Simulation summary

Within LDA, γ-P$_{3}$N$_{5}$ is found to have a lattice constant a of 2.610 Å, a lattice constant b of 12.80 Å, a lattice constant c of 4.357 Å, a density of 3.717 g/cm³, a mean distance to the nearest neighbour of 1.659 Å and a shortest distance from N to its first shell of neighbours of 1.575 Å. As measured, it has a = 2.613 Å (powder XRD, on the paper's own axes) and a density of 3.65 g/cm³ (γ).

Within PBEsol, ordered Hf$_{0.25}$Zr$_{0.75}$O$_{2}$ (Pmm2) ((100) in-plane biaxial strain of +2%) is found to have a lattice constant a of 3.525 Å, a lattice constant b of 7.299 Å, a lattice constant c of 5.267 Å, a density of 7.110 g/cm³, a mean distance to the nearest neighbour of 2.061 Å and a shortest distance from Zr to its first shell of neighbours of 2.054 Å.

V$_{10}$Fe$_{2}$CdSn$_{3}$ (Pmmm) was studied in PBE, where its lattice constant a equals 4.941 Å, its lattice constant b equals 4.948 Å and its lattice constant c equals 9.778 Å.

Within PBEsol, In$_{2}$GaAlO$_{6}$ (Cm) ((001) in-plane biaxial strain of +3%) is found to have a lattice constant a of 12.50 Å, a lattice constant b of 3.221 Å, a lattice constant c of 6.262 Å, a density of 5.814 g/cm³, a mean distance to the nearest neighbour of 1.953 Å and a shortest distance from In to its first shell of neighbours of 2.005 Å.

Within PBE, BaCaZr2O6 (Imm2) is found to have a lattice constant a of 5.917 Å, a lattice constant b of 8.238 Å, a lattice constant c of 5.862 Å, a density of 5.298 g/cm³, a mean distance to the nearest neighbour of 2.191 Å and a shortest distance from O to its first shell of neighbours of 2.090 Å.

Cd4S3Se (Pmm2) (+0.8% biaxial strain in the (001) plane) was studied in PBE, where its lattice constant a equals 4.271 Å, its lattice constant b equals 8.549 Å, its lattice constant c equals 5.920 Å, its density equals 4.799 g/cm³, its mean distance to the nearest neighbour equals 2.584 Å and its shortest distance from Cd to its first shell of neighbours equals 2.568 Å.

Co$_{2}$OTe (P3m1) was studied in PBEsol, where its lattice constant a equals 3.419 Å, its lattice constant c equals 5.798 Å, its density equals 7.398 g/cm³ and its mean distance to the nearest neighbour equals 2.007 Å.

Zn4TeO7 (F-43m) was studied in LDA (remark: doubtful), where its lattice constant a equals 8.430 Å.

Nb$_{3}$WO$_{8}$ (Immm) (under 5 GPa) was studied in PBEsol, where its lattice constant a equals 5.619 Å, its lattice constant b equals 6.930 Å, its lattice constant c equals 6.951 Å, its density equals 7.246 g/cm³, its mean distance to the nearest neighbour equals 1.984 Å and its shortest distance from Nb to its first shell of neighbours equals 1.981 Å.

Within PBEsol, BaSrV$_{2}$O$_{6}$ (P-6m2) (NM calculation) (remark: doubtful: the cell may not be fully relaxed) is found to have a lattice constant a of 5.664 Å, a lattice constant c of 4.624 Å, a density of 5.466 g/cm³ and a mean distance to the nearest neighbour of 2.107 Å.

YCo$_{3}$B$_{2}$ (P6/mmm) was studied in PBE, where its lattice constant a equals 5.000 Å, its lattice constant c equals 3.024 Å, its density equals 7.286 g/cm³, its mean distance to the nearest neighbour equals 2.223 Å, its shortest distance from Y to its first shell of neighbours equals 2.887 Å and its longest distance from Y to its first shell of neighbours equals 3.024 Å. When it is measured, a = 5.02, c = 3.027 Å (polycrystal, X-ray diffraction).

Within PBE+D3(BJ), WSSe (P-3m1) is found to have a lattice constant a of 3.216 Å, a lattice constant c of 12.47 Å, a density of 8.769 g/cm³ and a mean distance to the nearest neighbour of 2.452 Å.